With r2SCAN+rVV10, we obtain for the (110) surface of Ho2Sn2O7 [Fd-3m] (remark: 4f levels left out) a semi-local DFT ionization potential (IP) of 6.03 eV and a semilocal EA of 2.43 eV.

Calculations on Li1 Mo2 N3 [P6_322] with HSE06 hybrid DFT yield a calculated E_g of 0.82 eV.

Experimentally, O3 Sb1 Tl1 (P6322) has a volume of 17.40 Å³/atom (diffraction). Calculations on O3 Sb1 Tl1 [R-3] with vdW-DF3-opt2 yield an atomic volume of 17.9 Å³ per atom.

Calculations on Ac1 Rh2 Th1 [Pmmn] with r2SCAN meta-GGA yield an energy above the lowest-energy combination of other phases of 18 meV/atom and an electronic density of states at the Fermi level N(E_F) of 0.58 per eV per atom.

Calculations on TaMoO4 [Pbcn] with HSE06 hybrid DFT yield a calculated minimum direct band gap of 2.35 eV, a density ρ of 8.39 g/cc and an energy above the lowest-energy combination of other phases of -17 meV/atom.

With r2SCAN meta-GGA, we obtain for Ta2Ru3 [I4/mmm] a formation energy from the elements of -0.30 eV per atom.

With a learned potential, on slabs that it relaxed and DFT didn't, we obtain for Ca1 Hg1 O2 [R-3m] (face: (0 0 1)) a weighted surface energy ⟨γ⟩ from the Wulff construction (slabs optimised with an ML potential, not with DFT) of 0.54 J/m^2, a relative area of the predominant {hkl} family on the equilibrium crystal shape (ECS), from MLIP-optimized slabs without DFT reoptimization of 100 %, a Wulff shape flatness (MLIP-relaxed slabs, no DFT relaxation) of 1, an elongation of the Wulff polyhedron based on surface slabs relaxed by a machine-learned force field instead of DFT of 2.14, a Wulff shape sphericity (MLIP-relaxed slabs, no DFT relaxation) of 0.73 and an area fraction of {001} facets in the Wulff shape (MLIP-relaxed slabs, no DFT relaxation) of 0.00 %.

With r2SCAN meta-GGA, we obtain for La12AgIr5O36 [P-1] a bulk modulus of 80 GPa.